First-principles data

Calculations on cubic CaSiO₃ perovskite (Pm3̄m) with MACE-MPA-0 (machine-learned potential) yield an atomic volume of 9 Å^3/atom. In experiments on CaSiO3 (P-1), the volume is 12.56 Å³/atom (diffraction).

With PET-OMAD-S (machine-learned potential), we obtain for orthorhombic ordered AgNaCl₁.₅Br₀.₅ (Pmm2) (biaxially strained by +1.6% in the (001) plane) an atomic volume of 22 Å^3/atom.